Q: What does r²SCAN give for Ti2ZnGe3 in Amm2?
A: The shear modulus is 76 GPa and the Young's modulus is 187 GPa.

Q: What does r2SCAN+rVV10 give for a (1 0 -2) slab of Mg2Zr5O12 (magnesium zirconium oxide) in P-1?
A: The surface energy is 1.33 J/m².

Task: estimate the TASK result for Mg3Nb6O11 (magnesium niobium oxide) in P-3m1.
Answer: calculated excess of the least direct gap over the band gap in TASK 0.46 eV

Task: estimate the r2SCAN with independent particles and G0W0's gap, at long wavelengths result for NaSi2N3 in Cmc21.
Answer: long-wave birefringence by independent particles 0.047 and long-wave refractive index by independent particles 1.88

Experiment gives BaSi2O5 (C2/c) a volume of 15.19 Å³/atom (diffraction).
Q: What does r2SCAN0 give for BaSi2O5 in C2/c?
A: The volume is 15.1 Å³ per atom.

Task: estimate the r²SCAN result for the (110) surface of Sc4Mg3Cu in P4/mmm.
Answer: work function 3.46 eV

Q: What does r²SCAN give for CaIrSi3 in I4mm?
A: The volume is 17.3 Å³ per atom.

Q: What does r²SCAN give for a (2 0 -1) slab of Th2Mo2C3 (thorium molybdenum carbide) in C2/m?
A: The surface energy is 1.99 J/m².

Task: estimate the HSE06+D3 result for ReTe2 in P-1.
Answer: volume 23.6 Å³ per atom

As measured, Ca2Nb2O7 (phase not stated) has a density of 4.39 g/cm³.
Q: What does r²SCAN give for Ca2Nb2O7 (calcium niobium oxide) in C2/m?
A: The density is 3.57 g/cm³, the energy above competing phases is 30 meV/atom and the cohesive energy is 6.53 eV/atom.

Q: What does r²SCAN give for the Y-Pd compound Y3Pd4 in R-3?
A: The product of λ and the phonons' mean square energy is 31.7 meV² and the logarithmic mean energy of the phonons that couple in r2SCAN is 9.0 meV.

Q: What does revTPSS give for the Y-In compound Y2In in P63/mmc?
A: The density is 5.85 g/cm³ and the states at Fermi level is 1.55 per eV per atom.